Computed values

Q: What does DFT (LDA) give for SnBiSbS4 (space group R3m)?
A: The Hill-averaged shear modulus GH is 31.59 GPa, the Young's modulus (Voigt–Reuss–Hill average) is 78.18 GPa, the single-crystal elastic constant C11 is 108.2 GPa, the single-crystal elastic constant C12 is 31.57 GPa and the single-crystal elastic constant C13 is 31.35 GPa.

Task: estimate the r2SCAN+D3(BJ) result for wurtzite InSb (space group P63mc).
Answer: Hill-averaged shear modulus GH 22.41 GPa, Young's modulus (Voigt–Reuss–Hill average) 57.47 GPa, single-crystal elastic constant C11 76.22 GPa, single-crystal elastic constant C12 30.85 GPa and single-crystal elastic constant C13 22.20 GPa
As measured, InSb (F-43m) has a shear modulus of 23 GPa (isotropic average). As measured, InSb (zincblende, F-43m) has a Young's modulus of 61.9 GPa (isotropic polycrystal average).

Task: estimate the DFT-PBEsol result for 4H-germanium (initial space group P63/mmc).
Answer: Hill-averaged shear modulus GH 44.12 GPa, Young's modulus (Voigt–Reuss–Hill average) 108.0 GPa, single-crystal elastic constant C11 129.4 GPa, single-crystal elastic constant C12 35.65 GPa, single-crystal elastic constant C13 29.62 GPa and single-crystal elastic constant C44 37.71 GPa
As measured, Ge (Fd-3m) has a Young's modulus of 131.9 GPa (298 K). As measured, Ge (diamond, Fd-3m) has a shear modulus of 56.6 GPa (isotropic polycrystal average).

Q: What does revPBE+D3(BJ) give for BAlSb2 (space group P-4m2)?
A: The Hill-averaged shear modulus GH is 46.12 GPa, the Young's modulus (Voigt–Reuss–Hill average) is 114.6 GPa, the single-crystal elastic constant C11 is 143.6 GPa, the single-crystal elastic constant C12 is 22.21 GPa, the single-crystal elastic constant C13 is 50.19 GPa and the single-crystal elastic constant C33 is 137.9 GPa.

Q: What does DFT (LDA) give for GePbC2 (space group P-6m2)?
A: The Hill-averaged shear modulus GH is 39.20 GPa, the Young's modulus (Voigt–Reuss–Hill average) is 100.3 GPa, the single-crystal elastic constant C11 is 336.2 GPa, the single-crystal elastic constant C12 is 176.9 GPa and the single-crystal elastic constant C13 is 13.46 GPa.

Task: estimate the PET-OMat-S (machine-learned potential) result for HfGe2SiO8 (space group C2).
Answer: Hill-averaged shear modulus GH 18.96 GPa, Young's modulus (Voigt–Reuss–Hill average) 34.30 GPa, polycrystalline Poisson's ratio ν (Hill average) -0.095, vL (polycrystal) 3.069 km s⁻¹, transverse wave speed cT in a polycrystalline solid 2.262 km s⁻¹ and elastic-constant Debye temperature TD 277.2 K

Task: estimate the DFT (LDA) result for wurtzite indium(III) phosphide (space group P63mc).
Answer: Hill-averaged shear modulus GH 33.94 GPa, Young's modulus (Voigt–Reuss–Hill average) 87.95 GPa, single-crystal elastic constant C11 120.8 GPa, single-crystal elastic constant C12 52.70 GPa and single-crystal elastic constant C13 39.57 GPa
In the lab, InP (F-43m) shows a shear modulus of 34.3 GPa (isotropic average of measured elastic constants) and a Young's modulus of 89 GPa.

Q: What does PET-OMAD-S (machine-learned potential) give for NaSbF6 (sodium hexafluoroantimonate(V)) (space group Fm-3m)?
A: The Hill-averaged shear modulus GH is 8.98 GPa, the Young's modulus (Voigt–Reuss–Hill average) is 23.47 GPa, the single-crystal elastic constant C11 is 50.42 GPa, the single-crystal elastic constant C12 is 5.17 GPa, the single-crystal elastic constant C44 is 4.28 GPa and the polycrystalline Poisson's ratio ν (Hill average) is 0.307.